VSnS4 in P2/c, sheet, 1 layer by r2SCAN+D3(BJ) → largest atomic spin magnetic moment 1.176 Bohr magnetons
rhombohedral Ag2CrBr6 in R-3, nanosheet, 2 layers by HSEsol (remark: doubtful: the run may have ended in a false, metastable or unconverged electronic or spin state) → largest atomic spin magnetic moment 3.074 Bohr magnetons
cubic K2NaCrF6 in Fm-3m, (110) slab, 11.7 Å film by r2SCAN+rVV10 → largest atomic spin magnetic moment 2.539 Bohr magnetons
trigonal V2WMoTe8 in P3m1 by r2SCAN+rVV10 → largest atomic spin magnetic moment 1.247 Bohr magnetons
tetragonal Ti4RhCo in P4/mmm by r2SCAN meta-GGA (remark: doubtful) → largest atomic spin magnetic moment 1.226 Bohr magnetons
Cd4MnS4Se in I-4, (100) surface, 13.8 Å film by r2SCAN meta-GGA → largest atomic spin magnetic moment 4.382 Bohr magnetons
rhombohedral Y6ScGaN8 in R-3m, point defect C_N (site 2 of 4), 1 in 24 by r2SCAN meta-GGA (remark: doubtful) → largest atomic spin magnetic moment 0.580 Bohr magnetons
monoclinic K4IrO4 in C2/m, point defect N_O, 1 in 16 by r2SCAN meta-GGA (remark: doubtful: two programs disagree under PBEsol) → largest atomic spin magnetic moment 1.357 Bohr magnetons
monoclinic WV3Se8 in Cm, nanosheet, 1 layer by HSE06+D3(BJ) → largest atomic spin magnetic moment 1.431 Bohr magnetons
trigonal Ti3IrCo2 in P-3m1, (10-10) slab, 7.3 Å film by BEEF-vdW (remark: doubtful) → largest atomic spin magnetic moment 0.728 Bohr magnetons
MnCr2Se4 in P-1 by optPBE-vdW → largest atomic spin magnetic moment 3.845 Bohr magnetons
FeSbTe in P21/c, (001) surface, 5.9 Å film by DFT-LDA → largest atomic spin magnetic moment 1.885 Bohr magnetons
Fe3S4 in C2/m by HSE06 hybrid DFT → largest atomic spin magnetic moment 1.832 Bohr magnetons; vs observed: Fe3S4 (Fd-3m): ordered moment 3.25 μB (for Fe, on the octahedral site, the larger of the two, at 10 K, by neutron powder diffraction)
rhombohedral CoHfF6 in R-3 by DFT (PBEsol) → largest atomic spin magnetic moment 2.652 Bohr magnetons
PuOBr in P4/nmm, (100) surface, 4.0 Å film by optPBE-vdW → largest atomic spin magnetic moment 5.001 Bohr magnetons
monoclinic La2NiPtO6 in C2/m, neutral point defect Pt_La, 30-atom cell by HSE06 hybrid DFT (remark: not the ground state) → largest atomic spin magnetic moment 1.726 Bohr magnetons